Calculated properties

Crystal; Symmetry; Case; Functional; Remark; Result; measured
PdFe; R-3m; -; MACE-MPA-0 (machine-learned potential); -; volume 14.1 Å³ per atom; -
PbCdSSe; R3m; +2% biaxial strain in the (11-20) plane; DFT-PBEsol; -; "lattice constant a 4.118 Å; lattice constant c 20.32 Å; density 7.336 g/cm³; mean distance to the nearest neighbour 2.809 Å; shortest distance from Se to its first shell of neighbours 2.832 Å; longest distance from Se to its first shell of neighbours 3.029 Å"; -
V2CSi; R-3m; ε_biax = +0.75% in the (0001) plane; PW91; -; mean Fermi velocity 2.855 10⁵ m/s; -
GaAl2As3; I-4m2; -; TASK; -; electron effective mass 0.20 electron masses; -
wurtzite AlN; P63mc; +2% uniaxial strain along [0001]; DFT-PBE; -; volume 10.8 Å³ per atom; unstrained AlN (P63mc): volume = 10.43 Å³/atom (diffraction)
Bi2SeTe2; R3m; -; PET-OMAD-S+D3(BJ) (machine-learned potential); -; bulk modulus 47 GPa; Bi2SeTe2 (alloy, R-3m): bulk modulus = 38.3 GPa (synchrotron powder diffraction)
Cd4SeTe3; P3m1; -; MACE-MPA-0 (machine-learned potential); -; volume 35.2 Å³ per atom; -
TaNbO5; P2/m; -; DFT-PBEsol; -; "lattice constant a 3.838 Å; lattice constant b 3.852 Å; lattice constant c 13.02 Å; density 6.106 g/cm³; mean distance to the nearest neighbour 1.925 Å; β of the conventional cell 90.67 °"; -
SnSi2O6; C2; under uniaxial strain of -0.5% in the [100] direction; MACE-MPA-0 (machine-learned potential); -; "energy relative to the unstrained cell 0.057 meV/atom; uniaxial stress, positive in tension -0.244 GPa"; -
TlPbI3; Pm-3m; -; DFT-PBE; -; computed smallest direct gap 1.415 eV; TlPbI3 (Cmcm): band gap = 2.23 eV (powder, 295 K, diffuse reflectance)
Mg5ZnO6; Cmmm; ε_biax = +0.5% in the (001) plane; PET-OMat-S (machine-learned potential); -; volume 9.8 Å³ per atom; -
ScRe2SiC; Cmcm; on the lattice of YRe2SiC; rSCAN; -; density of states within about 0.2 eV of the Fermi level 0.464 states/eV per atom; -
InGaAlP3; P3m1; ε_biax = +1% in the (0001) plane; DFT-PBE; doubtful: it includes the strain energy of another functional's geometry; energy relative to the unstrained cell -5.308 meV/atom; -
TiHfCN; R3m; -; PET-OMAD-S (machine-learned potential); -; volume 10.7 Å³ per atom; -
CsPbI3; I4/mcm; +3.6% uniaxial strain along [100], other dimensions held; PBE+D3; -; electron effective mass 0.18 electron masses; -
BaSrTi2O6; R3m; -1% biaxial strain in the (0001) plane; DFT-PBE; -; "lattice constant a 5.601 Å; lattice constant c 14.01 Å; density 5.454 g/cm³; mean distance to the nearest neighbour 2.051 Å; shortest distance from Ti to its first shell of neighbours 1.881 Å; longest distance from Ti to its first shell of neighbours 1.883 Å"; -
Pd3Co5Si8; Cm; under uniaxial strain of +1% in the [100] direction; DFT-PBE; -; "longest distance from Si to its first shell of neighbours 2.695 Å; mean transverse strain -0.358 %"; -
Ge2Pb5C5; P3m1; -; DFT-r2SCAN; -; computed band gap 0.00 eV; -
CuAg2TeS3I; Cm; -; DFT-PBE; -; electron effective mass 0.25 electron masses; -
ZrSn2S3Se3; -; atomically thin sheet; DFT (LDA); -; electron effective mass 0.39 electron masses; -
Ca2FeO3Cl; -; sheet, +1% biaxial strain in its plane; DFT-r2SCAN; -; computed band gap 0.00 eV; -
MgHgSe2; R3m; using the MgHgS2 cell parameters; SevenNet-l3i5 (machine-learned potential); without LO-TO splitting; highest zone-center phonon 323 cm⁻¹; -
hexagonal Ni2In; P6_3/mmc; P = 2.5 GPa; DFT-PBE; -; volume 13.8 Å³ per atom; Ni2In (P63/mmc) at ambient pressure: volume = 12.97 Å³/atom (diffraction)
HfSiC2; P63mc; -; DFT-r2SCAN; doubtful; formation energy -0.21 eV per atom; -
cubic boron arsenide; -; -; DFT (LDA); -; computed smallest direct gap 3.292 eV; smallest direct gap = 4.12 eV (zinc blende, 300 K, spectroscopic ellipsometry)
NaLaS2; I41/amd; started as I41/amd; DFT-PBEsol; -; "lattice constant a 5.731 Å; lattice constant c 12.06 Å; density 3.789 g/cm³; mean distance to the nearest neighbour 2.854 Å; shortest distance from La to another atom 2.849 Å"; -
YSc2Al3N6; C2/m; -; DFT-PBEsol; -; bulk modulus 210 GPa; -
W3SnSe5Te3; Pm; -3% uniaxial strain along [010]; PBE+D3(BJ); -; "lattice constant a 6.290 Å; lattice constant b 3.338 Å; lattice constant c 12.99 Å; density 8.817 g/cm³; mean distance to the nearest neighbour 2.597 Å; shortest distance from W to its first shell of neighbours 2.525 Å"; -
GeSi3; R3m; ε_biax = +1.5% in the (0001) plane; DFT-PBE; -; volume 21.8 Å³ per atom; -
CsKGe2Br6; Pm; -; r2SCAN+D3(BJ); -; volume 35.0 Å³ per atom; -
ScAlIn2N4; P2/m; (001) in-plane biaxial strain of +2%, no out-of-plane cell relaxation; DFT-PBEsol; -; computed band gap 0.68 eV; -
AgNS2; Imm2; -; PBE+D3(BJ); -; computed band gap 0.00 eV; -